* CuPt-ordered InGaP2 [R3m], +1.5% biaxial strain in the (0001) plane: DFT (PBEsol) a-axis lattice constant 4.059 Å, c-axis lattice parameter 19.52 Å, ρ_calc 4.408 g cm⁻³, average nearest-neighbor distance 2.415 Å, shortest In–neighbor distance in the first coordination shell 2.513 Å, d_max from In to its first coordination shell 2.546 Å
* Mg2GeSiO6 [R3]: DFT (PBEsol) a-axis lattice constant 4.860 Å, c-axis lattice parameter 13.64 Å, ρ_calc 4.381 g cm⁻³, average nearest-neighbor distance 1.853 Å, shortest Si–neighbor distance in the first coordination shell 1.777 Å, d_max from Si to its first coordination shell 1.846 Å
* GaCsOSe [#25], at a pressure of 2 GPa: DFT (PBEsol) a-axis lattice constant 3.365 Å, lattice constant b 3.934 Å, c-axis lattice parameter 7.217 Å, ρ_calc 5.173 g cm⁻³, average nearest-neighbor distance 2.263 Å, shortest O–neighbor distance in the first coordination shell 1.940 Å
* gallium aluminum phosphide (Ga5AlP6) [#21]: r2SCAN meta-GGA a-axis lattice constant 5.457 Å, lattice constant b 16.37 Å, c-axis lattice parameter 5.457 Å, ρ_calc 3.826 g cm⁻³, average nearest-neighbor distance 2.362 Å, shortest Ga–neighbor distance in the first coordination shell 2.361 Å
* HInO2 [#31]: DFT (PBEsol) a-axis lattice constant 3.293 Å, lattice constant b 4.555 Å, c-axis lattice parameter 5.294 Å, ρ_calc 6.182 g cm⁻³, average nearest-neighbor distance 1.433 Å [lab value: a = 3.27, b = 4.56, c = 5.26 Å (diffraction, on the paper's own axes), density 6.25 g/cm³ (X-ray density)]
* NiAs-type molybdenum mononitride: DFT (PBEsol) a-axis lattice constant 2.827 Å, c-axis lattice parameter 5.639 Å, ρ_calc 9.356 g cm⁻³, average nearest-neighbor distance 2.157 Å [lab value: MoN (hexagonal): density 9.2 g/cm³ (298 K)]
* AlB5N6 [#187]: r2SCAN+D3(BJ) a-axis lattice constant 2.634 Å, c-axis lattice parameter 20.18 Å, ρ_calc 2.260 g cm⁻³, average nearest-neighbor distance 1.521 Å
* cobalt zirconium silicide (Co2ZrSi2) [#139], (110) plane strained biaxially by -3%: DFT (PBE) a-axis lattice constant 3.727 Å, c-axis lattice parameter 9.384 Å, ρ_calc 6.769 g cm⁻³, average nearest-neighbor distance 2.334 Å, shortest Co–neighbor distance in the first coordination shell 2.215 Å, d_max from Co to its first coordination shell 2.215 Å
* Ga3AlAs3Sb [Pmm2]: r2SCAN meta-GGA a-axis lattice constant 4.100 Å, lattice constant b 4.102 Å, c-axis lattice parameter 11.54 Å, ρ_calc 4.986 g cm⁻³, average nearest-neighbor distance 2.491 Å
* Zr2Pb2N3Cl3 [#25]: DFT (PBE) a-axis lattice constant 4.605 Å, lattice constant b 11.36 Å, c-axis lattice parameter 4.042 Å, ρ_calc 5.854 g cm⁻³, average nearest-neighbor distance 2.451 Å
* rubidium silver iron fluoride (RbAg3Fe4F12) [#6]: PBE+U a-axis lattice constant 5.793 Å, lattice constant b 8.384 Å, c-axis lattice parameter 5.801 Å, interaxial angle β in the conventional cell 90.40 deg
* beta-gallium nitride, at a pressure of 2 GPa: DFT (PBEsol) a-axis lattice constant 4.481 Å, ρ_calc 6.181 g cm⁻³, average nearest-neighbor distance 1.940 Å, shortest Ga–neighbor distance in the first coordination shell 1.940 Å, d_max from Ga to its first coordination shell 1.940 Å, volume change -1.024 % [lab value: GaN (cubic, F-43m) at ambient pressure: a = 4.511 Å; GaN (zincblende, F-43m) at ambient pressure: density 6.08 g/cm³]